zinc telluride (F4̄3m), -1.5% biaxial strain in the (001) plane, other dimensions held
functional: LDA
theoretical band gap E_g: 1.47 eV
expt.: unstrained ZnTe (F-43m): band gap = 2.3 eV (bulk)

rutile tin(IV) oxide (P4₂/mnm), -3% uniaxial strain along [110]
functional: HSE06
theoretical band gap E_g: 2.98 eV
expt.: unstrained SnO2 (tetragonal, P42/mnm): band gap = 3.6 eV

MnIrCoSi (F4̄3m), at 12 GPa
functional: HSE06
theoretical band gap E_g: 0.00 eV

HfS2 (C2/m)
functional: DD-r2SCANH
theoretical band gap E_g: 2.04 eV
expt.: HfS2 (phase not stated): band gap = 1.96 eV (single crystal, 298 K, indirect, E perpendicular to c, optical transmission)

PtIn2 (Fm-3m), +1.5% shear strain between [110] and [001]
functional: HSEsol
theoretical band gap E_g: 0.00 eV

TiSn₂S₅Se (P3m1)
functional: HSEsol
theoretical band gap E_g: 0.72 eV

ordered Sn₀.₅Ge₀.₅Se₂ (C2), -2% uniaxial strain along [100]
functional: r²SCAN
theoretical band gap E_g: 1.83 eV

KNaMgSiS₄ (I222)
functional: HSE06
theoretical band gap E_g: 4.38 eV

TiMoSi₂C₄ (P3m1), at 4 GPa
functional: r²SCAN
theoretical band gap E_g: 0.00 eV

Ga₂Al₃P₃N₂ (R3m)
functional: r2SCAN+SOC
theoretical band gap E_g: 0.00 eV

ZrHf₂SSe₅ (P3m1), -1.5% uniaxial strain along [11-20]
functional: r²SCAN
theoretical band gap E_g: 0.55 eV

K2TiO3 (Imm2)
functional: HSE06
theoretical band gap E_g: 5.00 eV

Sc₂MoGa₃ (R3̄m)
functional: r2SCAN-L
theoretical band gap E_g: 0.00 eV

Rb₂Au₂SeS₃ (Amm2)
functional: HSE06
theoretical band gap E_g: 2.02 eV

ZrPtS₃Te (P3m1), +0.5% biaxial strain in the (0001) plane
functional: HSEsol+SOC
theoretical band gap E_g: 0.49 eV

TaNi₆Ga (P4/mmm)
functional: r²SCAN
theoretical band gap E_g: 0.00 eV

Ta₅Pd₂ (I4/mmm), +1.6% biaxial strain in the (001) plane
functional: HSE06
theoretical band gap E_g: 0.00 eV

KAg₂ (Imma), on the lattice of KIn2
functional: HISS
theoretical band gap E_g: 0.00 eV

Cu2InGaSe4 (I-42m), on the lattice of Cu2InGaS4
functional: LMBJ
theoretical band gap E_g: 1.08 eV

Al₄BAs₃Bi₂ (R3m), on the lattice of Al4BAs3Sb2
functional: HSE12
theoretical band gap E_g: 0.00 eV

Cd₃TiRh₄ (P4/mmm)
functional: HSE06
theoretical band gap E_g: 0.00 eV

MoMgZn₂ (P4/mmm), on the lattice of MoAgZn2
functional: HSE06
theoretical band gap E_g: 0.00 eV

RbInO₂ (R3̄m)
functional: M06-HF
theoretical band gap E_g: 10.59 eV

antifluorite dilithium oxide
functional: PBEsol0
theoretical band gap E_g: 7.33 eV
expt.: band gap = 8.0 eV

RbAgSe (P4/nmm)
functional: HSE06
theoretical band gap E_g: 1.37 eV

Cu₂InGaO₄ (P6̄m2)
functional: HSE06
theoretical band gap E_g: 1.83 eV

MgZn₂O₃ (I4/mmm), at 4.5 GPa
functional: r²SCAN
theoretical band gap E_g: 2.35 eV
expt.: MgZn2O3 (alloy, P63mc): band gap = 3.99 eV (film, optical transmission)

ZnSiN2 (R3m)
functional: GW (G0W0@r2SCAN)
theoretical band gap E_g: 2.25 eV

La₂Ga₂TeSe₃ (Pm)
functional: BLYP
theoretical band gap E_g: 0.65 eV

CaO (P63/mmc)
functional: HSE06
theoretical band gap E_g: 4.78 eV
expt.: CaO (rock-salt, Fm-3m): band gap = 7.09 eV

HfIr₃ (Pm3̄m), +0.75% shear strain between [001] and [110]
functional: AM05
theoretical band gap E_g: 0.00 eV

Pd₃TeS₃Se₂ (Cm)
functional: r²SCAN
theoretical band gap E_g: 0.00 eV